Calculated properties

We ran PBE+D3(BJ) on Cs2SnZnBr6 [I4/m, tetragonal] and found that its theoretical band gap is 1.14 eV.

When SiO2 [P6222] is calculated with DFT-LDA, the theoretical band gap is 5.44 eV. When SiO2 (amorphous, fused silica) is measured, the band gap is 9.0 eV (298 K).

We ran HSE06@PBE on GeSi3O8 [Fmm2, orthorhombic] and found that its theoretical band gap is 6.71 eV.

We ran r2SCAN+D3(BJ) on GeSiO4 [P63mc, hexagonal] and found that its theoretical band gap is 4.77 eV.

We ran PBE0 on cubic calcium zirconium trioxide [Pm-3m, cubic] and found that its theoretical band gap is 5.67 eV.

We ran SCAN on HCdOCl [P63mc, hexagonal] and found that its theoretical band gap is 3.03 eV.

We ran DFT (r2SCAN) on SnSi3CGe3 [Pm] (+3% biaxial strain in the (001) plane) and found that its theoretical band gap is 0.00 eV.

We ran hybrid DFT (HSE06) on CsCdIBr2 [P4/mmm, tetragonal] (on the lattice of CsPbIBr2) and found that its theoretical band gap is 0.93 eV.

We ran HSE06@PBE on PbCd5Se6 [P3m1] (+2.4% biaxial strain in the (0001) plane, other dimensions held) and found that its theoretical band gap is 1.21 eV.

When TaNbMo3 [Cm, monoclinic] (+2% uniaxial strain along [010]) is calculated with DFT (PBEsol), the theoretical band gap is 0.00 eV.

When Sr2TiZrO6 [P4/mmm, tetragonal] is calculated with SCAN, the theoretical band gap is 2.23 eV.

We ran PBEsol0 on Ge3Si7 [Imm2, orthorhombic] (at 6 GPa) and found that its theoretical band gap is 1.48 eV. Experimentally, Si0.7Ge0.3 (alloy, amorphous) has an optical gap of 1.55 eV (film, hydrogenated (a-Si1-xGex:H), glow discharge).

We ran DFT (r2SCAN) on MnCl2 [C2/m] and found that its theoretical band gap is 3.57 eV.

We ran HSE06@PBE on MgZn2O3 [C2221, orthorhombic] and found that its theoretical band gap is 3.19 eV. Experimentally, MgZn2O3 (alloy, P63mc) has a band gap of 3.99 eV (film, optical transmission).

We ran HSE06@PBE on SiGe [Cc, monoclinic] (-2% biaxial strain in the (010) plane) and found that its theoretical band gap is 0.74 eV. Experiment gives Si0.5Ge0.5 (alloy, amorphous) an optical gap of 1.43 eV (film, hydrogenated a-Si,Ge:H, about 50 at.% Ge, magnetron sputtered, Tauc plot).

When Ti2CS [P63/mmc] (at 2 GPa) is calculated with WC, the theoretical band gap is 0.00 eV. Measurements on Ti2CS (MAX phase, P63/mmc) at ambient pressure find a band gap of 0 eV (a metal, no gap).